Calculated properties

With r2SCAN, we obtain for rhombohedral ZnMgLi$_{2}$N$_{2}$ (11$\bar{2}$0) (space group R3m, #160) (6.9 Å slab) a theoretical E$_{g}$ (direct) of 1.062 eV.

With HSE06, we obtain for orthorhombic Sc$_{2}$S$_{2}$Te (010) (space group Immm, #71) (7.6 Å slab) a theoretical E$_{g}$ (direct) of 2.194 eV.

Calculations on cubic AcSCl (110) (space group F$\bar{4}$3m, #216) (17.2 Å slab) with HISS yield a theoretical E$_{g}$ (direct) of 4.568 eV.

With HISS, we obtain for tetragonal CaRbF$_{3}$ (101) (space group P4/mbm, #127) (14.5 Å slab) a theoretical E$_{g}$ (direct) of 8.374 eV. As measured, bulk CaRbF3 (Pm-3m) has a band gap of 10.9 eV.

With HSEsol, we obtain for Sc2Te3 (space group Fddd) a theoretical E$_{g}$ (direct) of 0.621 eV.

With HSEsol, we obtain for rhombohedral HfCaO$_{3}$ (10$\bar{1}$1) (space group R$\bar{3}$, #148) (9.1 Å slab) a theoretical E$_{g}$ (direct) of 4.964 eV.

With mBEEF, we obtain for Sn3Pt2S10 (space group C2/m) a theoretical E$_{g}$ (direct) of 1.887 eV.

Calculations on the (010) surface of Tl2ZrSe3 (space group P21/m) (4.0 Å film) with r2SCAN+rVV10 yield a theoretical E$_{g}$ (direct) of 2.163 eV.

Calculations on trigonal Al$_{4}$PAsSb$_{2}$ (11$\bar{2}$0) (space group P3m1, #156) (6.2 Å slab) with HSE06 yield a theoretical E$_{g}$ (direct) of 1.293 eV.

With optB86b-vdW, we obtain for tetragonal PtLi$_{2}$F$_{6}$ (100) (space group P4$_{2}$/mnm, #136) (9.3 Å slab) (remark: doubtful: the gap is so narrow that the bands may be crossed or inverted) a theoretical E$_{g}$ (direct) of 0.074 eV.

With r2SCAN+SOC, we obtain for monoclinic CuAuCs$_{2}$Se$_{2}$ (space group C2/m, #12) a theoretical E$_{g}$ (direct) of 1.721 eV.

Calculations on HgZn4Te5 (space group Imm2) with HSE06 yield a theoretical E$_{g}$ (direct) of 1.525 eV.

Calculations on an isolated sheet of rhombohedral TiHf$_{3}$Se$_{8}$ (space group R$\bar{3}$m, #166) (1 monolayer) with r2SCAN+D3(BJ) yield a theoretical E$_{g}$ (direct) of 0.503 eV.

With GLLB-SC, we obtain for orthorhombic PtRb$_{2}$As$_{2}$ (space group Cmcm, #63) a theoretical E$_{g}$ (direct) of 1.933 eV.

Calculations on arsenopyrite-type RhP$_{2}$ (100) (15.8 Å slab) with PBEsol (remark: doubtful: the gap is so narrow that the bands may be crossed or inverted) yield a theoretical E$_{g}$ (direct) of 0.290 eV.

Calculations on the (100) surface of NaIO3 (space group Pnma) (9.6 Å film) with SCAN+rVV10 yield a theoretical E$_{g}$ (direct) of 3.996 eV.

Calculations on the (11-20) surface of KGeO6I (space group P312) (10.1 Å film) with LDA yield a theoretical E$_{g}$ (direct) of 1.246 eV.

With HSEsol, we obtain for monoclinic HfPbO$_{3}$ (010) (space group P2$_{1}$/m, #11) (10.3 Å slab) a theoretical E$_{g}$ (direct) of 3.731 eV. As measured, bulk HfPbO3 (perovskite, Pbam) has a band gap of 3.4 eV (optical measurement).

With HISS, we obtain for orthorhombic TaCuRb$_{2}$Se$_{4}$ (010) (space group Fddd, #70) (6.9 Å slab) a theoretical E$_{g}$ (direct) of 3.290 eV.

Calculations on monoclinic CdAg$_{2}$SiSeTe$_{3}$ (010) (space group Cm, #8) (17.5 Å slab) with HSE06 yield a theoretical E$_{g}$ (direct) of 1.425 eV.

Calculations on orthorhombic ZnTe (space group Pmmn, #59) with PBEsol yield a theoretical E$_{g}$ (direct) of 1.208 eV. Measurements on ZnTe (zinc blende, F-43m) find a band gap of 2.25 eV.

Calculations on rhombohedral SnLiBr$_{3}$ (11$\bar{2}$0) (space group R3c, #161) (3.6 Å slab) with HSE06 yield a theoretical E$_{g}$ (direct) of 4.322 eV.

Calculations on rhombohedral AuBa$_{2}$P (space group R$\bar{3}$m, #166) with r2SCAN+D3(BJ) yield a theoretical E$_{g}$ (direct) of 0.957 eV.

Calculations on triclinic CaSbO$_{4}$ (space group P$\bar{1}$, #2) with r2SCAN yield a theoretical E$_{g}$ (direct) of 3.308 eV.

With PBEsol, we obtain for orthorhombic LiNaTe (100) (space group Pnma, #62) (11.4 Å slab) a theoretical E$_{g}$ (direct) of 1.714 eV.

Calculations on an isolated sheet of monoclinic Sb$_{6}$S$_{3}$Se$_{2}$Te$_{4}$ (space group Cm, #8) (2-layer-thick film) with vdW-DF3-opt1 yield a theoretical E$_{g}$ (direct) of 0.525 eV.

Calculations on a slab cut parallel to the (10$\bar{1}$0) plane of YLi$_{3}$As$_{2}$ (about 11 Å thick, orientation given in the ordered crystal's axes, with silver in place of the outermost lithium) with HLE16 yield a theoretical E$_{g}$ (direct) of 0.740 eV.

Calculations on an isolated sheet of monoclinic Ga$_{3}$SeS$_{2}$ (space group Cm, #8) (2-layer-thick film) with HISS yield a theoretical E$_{g}$ (direct) of 3.136 eV and a harmonic average of the effective mass of holes over crystal directions of 5.195 mₑ.

With HSE06, we obtain for orthorhombic Ag$_{2}$Se (010) (space group Pnma, #62) (4.8 Å slab) a theoretical E$_{g}$ (direct) of 2.944 eV. Measurements on bulk Ag2Se (P212121) find a band gap of 0.07 eV (approximate).

Calculations on rhombohedral Pb$_{3}$Mg$_{2}$S$_{3}$Se$_{2}$ (11$\bar{2}$0) (space group R$\bar{3}$m, #166) (8.0 Å slab) with rSCAN yield a theoretical E$_{g}$ (direct) of 2.194 eV.

With HISS, we obtain for tetragonal Pb$_{5}$SSe$_{3}$Te (100) (space group I4mm, #107) (8.7 Å slab) a theoretical E$_{g}$ (direct) of 1.703 eV.

Calculations on rhombohedral Zn$_{4}$CdSe$_{4}$Te (11$\bar{2}$0) (space group R3m, #160) (6.1 Å slab) with HISS+SOC yield a theoretical E$_{g}$ (direct) of 2.843 eV.